DFT results

[r2SCAN] AlGa2P2Sb (Cm, #8), -2% biaxial strain in the (100) plane: a-axis length = 13.39 Å, unit-cell parameter b = 3.938 Å, lattice parameter c = 5.572 Å, density = 4.348 g cm⁻³, mean nearest-neighbor separation = 2.393 Å, shortest Sb nearest-neighbour distance = 2.559 Å
[r2SCAN] WPt2Cu (P4/mmm, #123): a-axis length = 2.780 Å, lattice parameter c = 7.440 Å, density = 18.42 g cm⁻³, mean nearest-neighbor separation = 2.690 Å, shortest Cu nearest-neighbour distance = 2.674 Å, d_max from Cu to its first coordination shell = 2.780 Å
[PBEsol] GaAl3N4 (Pm): a-axis length = 5.043 Å, unit-cell parameter b = 3.130 Å, lattice parameter c = 5.417 Å, density = 4.014 g cm⁻³, mean nearest-neighbor separation = 1.897 Å, β (conventional cell) = 90.03 deg
[HSE06] RbKCl2 (R-3m, #166): a-axis length = 4.595 Å, lattice parameter c = 22.56 Å, density = 2.361 g cm⁻³, mean nearest-neighbor separation = 3.226 Å; vs measured: K0.5Rb0.5Cl (alloy, rock salt, Fm-3m): density = 2.434 g/cm³ (300 K, X-ray density)
[PBEsol] NaTbO2 (I41/amd, #141): a-axis length = 4.603 Å, lattice parameter c = 10.27 Å, density = 6.529 g cm⁻³, mean nearest-neighbor separation = 2.290 Å, shortest Na nearest-neighbour distance = 2.320 Å, d_max from Na to its first coordination shell = 2.320 Å; vs measured: a = 4.631, c = 10.374 Å (α-LiFeO2 type)
[HSE06] Zr2N2Se (P63/mmc, #194): a-axis length = 3.638 Å, lattice parameter c = 13.20 Å, density = 6.353 g cm⁻³, mean nearest-neighbor separation = 2.295 Å, shortest Se nearest-neighbour distance = 2.905 Å, d_max from Se to its first coordination shell = 3.213 Å; vs measured: a = 3.64, c = 13.164 Å
[HSE06] Cu2CdSiSeTe3 (Cm, #8), -1% uniaxial strain along [100]: a-axis length = 8.462 Å, unit-cell parameter b = 8.606 Å, lattice parameter c = 7.188 Å, density = 5.668 g cm⁻³, mean nearest-neighbor separation = 2.478 Å, shortest Se nearest-neighbour distance = 2.317 Å
[r2SCAN] HfNi2Si2 (I4/mmm, #139): a-axis length = 3.724 Å, lattice parameter c = 9.621 Å, density = 8.762 g cm⁻³, mean nearest-neighbor separation = 2.371 Å
[r2SCAN] ScAgF4 (P4/mmm): a-axis length = 3.584 Å, lattice parameter c = 5.901 Å, density = 5.013 g cm⁻³, mean nearest-neighbor separation = 2.211 Å
[r2SCAN] NiAs-type AlAs (P63/mmc, #194), -2.4% biaxial strain in the (0001) plane: a-axis length = 3.671 Å, lattice parameter c = 6.012 Å, density = 4.824 g cm⁻³, mean nearest-neighbor separation = 2.598 Å, shortest Al nearest-neighbour distance = 2.598 Å, d_max from Al to its first coordination shell = 2.598 Å; vs measured: unstrained AlAs (F-43m): density = 3.79 g/cm³ (298 K)
[r2SCAN] PbSi3CGe3 (Pmm2, #25): a-axis length = 3.889 Å, unit-cell parameter b = 7.623 Å, lattice parameter c = 5.486 Å, density = 5.323 g cm⁻³, mean nearest-neighbor separation = 2.185 Å, shortest C nearest-neighbour distance = 1.899 Å
[PBEsol] YB (Cmcm, #63): a-axis length = 3.521 Å, unit-cell parameter b = 12.73 Å, lattice parameter c = 3.172 Å, density = 4.658 g cm⁻³, mean nearest-neighbor separation = 2.140 Å
[r2SCAN+D3(BJ)] InS (R-3m): a-axis length = 3.876 Å, lattice parameter c = 24.44 Å, density = 4.603 g cm⁻³, mean nearest-neighbor separation = 2.522 Å, shortest In–X distance (X any atom) = 2.522 Å; vs measured: InS (Pnnm): density = 5.18 g/cm³
[r2SCAN] Ba3InO (Pm-3m, #221): a-axis length = 5.504 Å, density = 5.405 g cm⁻³, mean nearest-neighbor separation = 2.980 Å
[r2SCAN] Sr2FeO2F2 (I4/mmm): a-axis length = 4.000 Å, lattice parameter c = 12.87 Å, density = 4.855 g cm⁻³, mean nearest-neighbor separation = 2.273 Å, shortest F nearest-neighbour distance = 2.478 Å, d_max from F to its first coordination shell = 2.828 Å
[r2SCAN] YScInN3 (I4mm, #107), +0.8% biaxial strain in the (001) plane: a-axis length = 3.360 Å, lattice parameter c = 13.97 Å, density = 6.119 g cm⁻³, mean nearest-neighbor separation = 2.265 Å, shortest Sc nearest-neighbour distance = 2.226 Å, d_max from Sc to its first coordination shell = 2.376 Å
[r2SCAN] Cd6SSe4Te (P3m1, #156): a-axis length = 4.360 Å, lattice parameter c = 21.33 Å, density = 5.438 g cm⁻³, mean nearest-neighbor separation = 2.646 Å
[r2SCAN] In2BP3 (I-4m2, #119), -1.5% uniaxial strain along [001]: a-axis length = 3.791 Å, lattice parameter c = 16.96 Å, density = 4.543 g cm⁻³, mean nearest-neighbor separation = 2.314 Å, shortest P nearest-neighbour distance = 2.152 Å, d_max from P to its first coordination shell = 2.476 Å
[r2SCAN] InGaZnO4 (R3m, #160), +1.5% uniaxial strain along [1-100]: a-axis length = 3.343 Å, lattice parameter c = 25.65 Å, density = 6.367 g cm⁻³, mean nearest-neighbor separation = 1.981 Å, shortest O nearest-neighbour distance = 1.918 Å, d_max from O to its first coordination shell = 2.209 Å; vs measured: InGaZnO4 (amorphous): density = 5.9 g/cm³ (film, X-ray reflectivity)
[r2SCAN] B1 ZnS: a-axis length = 5.062 Å, density = 4.990 g cm⁻³, mean nearest-neighbor separation = 2.531 Å, mean interatomic distance between zinc and its 6 nearest neighbouring atoms = 2.531 Å; vs measured: ZnS (phase not stated): density = 3980 kg/m³ (298 K)
[PBEsol] Ga5P3As2 (Cm, #8), at 2 GPa: a-axis length = 12.85 Å, unit-cell parameter b = 3.876 Å, lattice parameter c = 9.490 Å, density = 4.774 g cm⁻³, mean nearest-neighbor separation = 2.353 Å
[HSE06+D3] Cu2SnBr6 (R-3, #148), at 2 GPa: a-axis length = 6.597 Å, lattice parameter c = 18.25 Å, density = 5.254 g cm⁻³, mean nearest-neighbor separation = 2.397 Å, shortest Sn nearest-neighbour distance = 2.614 Å, d_max from Sn to its first coordination shell = 2.614 Å
[r2SCAN] InAl2P2As (I-4m2), -1.5% biaxial strain in the (110) plane: a-axis length = 4.012 Å, lattice parameter c = 16.81 Å, density = 3.752 g cm⁻³, mean nearest-neighbor separation = 2.413 Å, shortest As nearest-neighbour distance = 2.443 Å, d_max from As to its first coordination shell = 2.443 Å
[r2SCAN] In2Al2N3Sb (Pm, #6), +1.5% biaxial strain in the (100) plane: a-axis length = 5.828 Å, unit-cell parameter b = 3.562 Å, lattice parameter c = 6.540 Å, density = 5.473 g cm⁻³, mean nearest-neighbor separation = 2.050 Å, shortest N nearest-neighbour distance = 1.853 Å
[r2SCAN] CaZn3Al4 (P4/mmm): a-axis length = 4.198 Å, lattice parameter c = 8.358 Å, density = 3.880 g cm⁻³, mean nearest-neighbor separation = 2.613 Å
[r2SCAN] Ga5PAs2Sb2 (R3m, #160): a-axis length = 4.112 Å, lattice parameter c = 50.44 Å, density = 5.212 g cm⁻³, mean nearest-neighbor separation = 2.465 Å
[r2SCAN] HfO2 (Pca21): a-axis length = 5.247 Å, unit-cell parameter b = 5.030 Å, lattice parameter c = 5.059 Å, density = 10.47 g cm⁻³, mean nearest-neighbor separation = 2.060 Å; vs measured: HfO2 (phase not stated): density = 10 g/cm³
[HSE06] Cd4Zn2Se5Te (Cm, #8): a-axis length = 15.88 Å, unit-cell parameter b = 4.284 Å, lattice parameter c = 10.24 Å, density = 5.457 g cm⁻³, mean nearest-neighbor separation = 2.566 Å, β (conventional cell) = 105.4 deg
[PBEsol] ScSnTe (P4/nmm, #129), +0.5% biaxial strain in the (001) plane: a-axis length = 4.072 Å, lattice parameter c = 8.814 Å, density = 6.618 g cm⁻³, mean nearest-neighbor separation = 2.964 Å, shortest Te nearest-neighbour distance = 3.006 Å, d_max from Te to its first coordination shell = 3.061 Å
[r2SCAN+rVV10] NiTe5 (Cmmm), at 1.5 GPa: a-axis length = 3.899 Å, unit-cell parameter b = 14.47 Å, lattice parameter c = 5.916 Å, density = 6.930 g cm⁻³, mean nearest-neighbor separation = 2.780 Å, average nearest-neighbor distance at the 6-coordinate Ni site = 2.715 Å
[PBEsol] AuAlSe2 (C2/m): a-axis length = 6.466 Å, unit-cell parameter b = 3.730 Å, lattice parameter c = 7.783 Å, density = 7.028 g cm⁻³, mean nearest-neighbor separation = 2.434 Å, mean interatomic distance between aluminum and its 6 nearest neighbouring atoms = 2.538 Å
[HSE06+D3] Sr2TeBr2 (R-3m, #166), +2.25% uniaxial strain along [0001]: a-axis length = 4.635 Å, lattice parameter c = 30.89 Å, density = 4.011 g cm⁻³, mean nearest-neighbor separation = 3.121 Å, shortest Te nearest-neighbour distance = 3.328 Å, d_max from Te to its first coordination shell = 3.328 Å